First-principles data

r2SCAN gives intermetallic IrGa5 (I4/mcm) a G of 41.5 GPa, a modulus of elasticity of 110 GPa, a transverse contraction ratio of 0.33, a D_calc of 8.87 g/cm^3, a bulk modulus under hydrostatic loading of 99.2 GPa and a universal anisotropy factor AU of 1.4.
r2SCAN gives calcium carbide (CaC6) (P6_3/mmc) a G of 111 GPa, a modulus of elasticity of 273 GPa, a transverse contraction ratio of 0.23, a D_calc of 2.58 g/cm^3, a bulk modulus under hydrostatic loading of 121 GPa and a universal anisotropy factor AU of 15. As measured, CaC6 (rhombohedral, R-3m) has a bulk modulus of 119 GPa (300 K, synchrotron x-ray diffraction in diamond-anvil cell).
r2SCAN gives Ca3AlAs3 (Pnma) a G of 32.8 GPa, a modulus of elasticity of 80.9 GPa, a transverse contraction ratio of 0.23, a D_calc of 3.59 g/cm^3, a bulk modulus under hydrostatic loading of 49.5 GPa and a universal anisotropy factor AU of 0.13.
r2SCAN gives Ho3Cu3Sb4 (I-43d) a G of 56.2 GPa, a modulus of elasticity of 138 GPa, a transverse contraction ratio of 0.23, a D_calc of 9.05 g/cm^3, a bulk modulus under hydrostatic loading of 84.9 GPa and a universal anisotropy factor AU of 0.00.